Simulation summary

Calculations on the point defect Sb_{Ge} in Zn2SnGeN4 [Pc, monoclinic] (site fraction 1/4) with GGA-PBE yield a calculated widest DOS gap near the Fermi level EF of 0.476 eV and a calculated HOMO-LUMO energy gap ΔEHL of 0.000 eV.

When PbTe (Fm-3m) is measured, the band gap is 0.31 eV (cubic, 298 K). With HSE06@PBE, we obtain for altaite (PbTe) a calculated widest DOS gap near the Fermi level EF of 1.109 eV and a calculated HOMO-LUMO energy gap ΔEHL of 1.109 eV.

Calculations on the point defect Al_{Hg} (site 1 of 2) in Hg2Mg2S3Se [P3m1, trigonal] (12.5% Al substitution) with PBE+D3 yield a calculated widest DOS gap near the Fermi level EF of 0.930 eV and a calculated HOMO-LUMO energy gap ΔEHL of 0.000 eV.

With r²SCAN+rVV10, we obtain for the point defect Cu_{Zn} in magnesium zinc cadmium oxide (Mg3Zn2CdO6) [P31m, trigonal] (site fraction 1/6) a calculated widest DOS gap near the Fermi level EF of 0.658 eV and a calculated HOMO-LUMO energy gap ΔEHL of 0.000 eV.

With PBE+D3(BJ), we obtain for the point defect W_{Mo}^0 (site 1 of 3) in WMo3Se6Te2 [P3m1, trigonal] (supercell of 36 atoms) a calculated widest DOS gap near the Fermi level EF of 0.431 eV and a calculated HOMO-LUMO energy gap ΔEHL of 0.431 eV.

With HSE06@PBE, we obtain for the point defect C_{Ge} in GeSi5 [P-1, triclinic] (site fraction 1/4) a calculated widest DOS gap near the Fermi level EF of 0.708 eV and a calculated HOMO-LUMO energy gap ΔEHL of 0.708 eV.

In the lab, undoped ZnS (4H, P63mc) shows a band gap of 3.85 eV. With LDA, we obtain for the point defect Cu_{i}^0 in 4H-ZnS [P6_3mc, hexagonal] (supercell of 32 atoms) a calculated widest DOS gap near the Fermi level EF of 1.895 eV and a calculated HOMO-LUMO energy gap ΔEHL of 0.000 eV.

Measurements on WSeS (P3m1) find an optical gap of 1.89 eV (film, 1 layer, 4 K, reflectance contrast and photoluminescence). Calculations on the point defect Va_{Se}^0 (site 2 of 2) in WSeS [P-6m2, hexagonal] (supercell of 36 atoms) with r²SCAN+D3(BJ) yield a calculated widest DOS gap near the Fermi level EF of 0.424 eV and a calculated HOMO-LUMO energy gap ΔEHL of 0.424 eV.

Calculations on the point defect Ba_{Sr} in CaC2-type SrC2 (site fraction 1/8) with r²SCAN yield a calculated widest DOS gap near the Fermi level EF of 1.998 eV and a calculated HOMO-LUMO energy gap ΔEHL of 1.998 eV.

As measured, SiO2 (quartz, P3121) has a band gap of 9.0 eV (approximate). With GGA-PBEsol, we obtain for SiO2 [C2, monoclinic] a calculated widest DOS gap near the Fermi level EF of 5.734 eV and a calculated HOMO-LUMO energy gap ΔEHL of 5.734 eV.

With HSE06@PBE, we obtain for a neutral S vacancy in Pb5S2Se3 [C2/m] (30-atom cell) a calculated widest DOS gap near the Fermi level EF of 0.597 eV and a calculated HOMO-LUMO energy gap ΔEHL of 0.597 eV.

Experiment gives undoped SrTiO3 (cubic perovskite, Pm-3m) a band gap of 3.2 eV. With LDA, we obtain for the point defect Ti_{Sr}^0 in cubic SrTiO3 (supercell of 35 atoms) (remark: doubtful: the moment doesn't fit the electron count, so bands are partly filled on this k-mesh) a calculated widest DOS gap near the Fermi level EF of 1.837 eV and a calculated HOMO-LUMO energy gap ΔEHL of 0.000 eV.